Calculated properties

We ran rev-vdW-DF2 on orthorhombic SnMoS4 [#51] ((010)-plane biaxial strain: +1.6%) and found that its lattice parameter along the a axis is 10.92 Å, its unit-cell parameter b is 3.375 Å, its lattice constant c is 6.671 Å, its density is 4.634 g/cm3, its average nearest-neighbor distance ⟨d_NN⟩ is 2.454 Å and its shortest S–X distance (X in the first shell) is 2.371 Å.
When orthorhombic Cd2SnCuO4 [#44] is calculated with r2SCAN+rVV10, the lattice parameter along the a axis is 5.595 Å, the unit-cell parameter b is 5.809 Å, the lattice constant c is 7.283 Å, the density is 6.609 g/cm3 and the average nearest-neighbor distance ⟨d_NN⟩ is 2.050 Å.
We ran DFT-HSE06 on hanawaltite (Hg7O3Cl2) ((001)-plane biaxial strain: +2%) and found that its lattice parameter along the a axis is 6.690 Å, its unit-cell parameter b is 12.02 Å, its lattice constant c is 14.30 Å, its density is 8.800 g/cm3, its average nearest-neighbor distance ⟨d_NN⟩ is 2.243 Å and its shortest O–X distance (X in the first shell) is 2.032 Å. Experiment gives Hg7O3Cl2 (Pbcm) a = 6.471, b = 11.796, c = 13.89 Å (diffraction, on the paper's own axes).
We ran DFT-r2SCAN on Hg3ZnS2Se2 [P3m1] (+0.5% uniaxial strain along [1-100]) and found that its lattice parameter along the a axis is 4.177 Å, its lattice constant c is 13.90 Å, its density is 7.056 g/cm3, its average nearest-neighbor distance ⟨d_NN⟩ is 2.526 Å, its shortest Zn–X distance (X in the first shell) is 2.449 Å and its distance from zinc to the furthest atom in its first coordination sphere is 2.493 Å.
When cubic Zr6CuSn [#200] (uniaxial strain ∥ [111]: +2%) is calculated with DFT-r2SCAN, the lattice parameter along the a axis is 5.552 Å, the density is 7.081 g/cm3, the average nearest-neighbor distance ⟨d_NN⟩ is 2.803 Å, the shortest Sn–X distance (X in the first shell) is 3.102 Å, the distance from tin to the furthest atom in its first coordination sphere is 3.136 Å and the average lateral strain is -0.599 %.
When rhombohedral Si4CSn3 [#160] (pressurized to 1 GPa) is calculated with DFT-r2SCAN, the lattice parameter along the a axis is 3.993 Å, the lattice constant c is 39.52 Å, the density is 4.387 g/cm3, the average nearest-neighbor distance ⟨d_NN⟩ is 2.364 Å, the shortest Sn–X distance (X in the first shell) is 2.200 Å and the distance from tin to the furthest atom in its first coordination sphere is 2.582 Å.
We ran DFT-r2SCAN on monoclinic NbVO5 [#9] (uniaxial strain ∥ [010]: +1%) and found that its lattice parameter along the a axis is 12.33 Å, its unit-cell parameter b is 4.828 Å, its lattice constant c is 5.486 Å, its density is 4.705 g/cm3, its average nearest-neighbor distance ⟨d_NN⟩ is 1.775 Å and its shortest O–X distance (X in the first shell) is 1.630 Å.
When monoclinic CdGa4P4Se [#8] is calculated with DFT-HSE06, the lattice parameter along the a axis is 6.781 Å, the unit-cell parameter b is 3.914 Å, the lattice constant c is 16.57 Å, the density is 4.530 g/cm3, the average nearest-neighbor distance ⟨d_NN⟩ is 2.397 Å and the lattice parameter β (conventional cell) is 97.85 °.
We ran DFT-r2SCAN on Cs2GeCl5Br [I4mm] and found that its lattice parameter along the a axis is 7.420 Å, its lattice constant c is 10.27 Å, its density is 3.499 g/cm3 and its average nearest-neighbor distance ⟨d_NN⟩ is 2.638 Å.
We ran r2SCAN+D3(BJ) on triclinic C14H12O8S4 [#2] (uniaxial strain ∥ [001]: +0.5%) and found that its lattice parameter along the a axis is 6.824 Å, its unit-cell parameter b is 7.755 Å, its lattice constant c is 8.412 Å, its density is 1.724 g/cm3, its average nearest-neighbor distance ⟨d_NN⟩ is 1.250 Å and its shortest S–X distance (X in the first shell) is 1.735 Å. As measured, C14H12O8S4 (P-1) has a = 6.867, b = 7.878, c = 8.434 Å (single crystal, 100 K, single-crystal X-ray diffraction, on the paper's own axes).
When rhombohedral Ca2Rh3P [#166] is calculated with DFT-PBEsol, the lattice parameter along the a axis is 5.452 Å, the lattice constant c is 11.45 Å, the density is 7.100 g/cm3 and the average nearest-neighbor distance ⟨d_NN⟩ is 2.595 Å.
When 3R-NbS2 [R3m] (at 1 GPa) is calculated with r2SCAN+D3(BJ), the lattice parameter along the a axis is 3.319 Å, the lattice constant c is 17.86 Å, the density is 4.591 g/cm3, the average nearest-neighbor distance ⟨d_NN⟩ is 2.465 Å, the shortest Nb–X distance (X in the first shell) is 2.463 Å and the distance from niobium to the furthest atom in its first coordination sphere is 2.468 Å. Measurements on NbS2 (rhombohedral, R3m) at ambient pressure find a = 3.33, c = 17.891 Å and a density of 4.4 g/cm³ (298 K).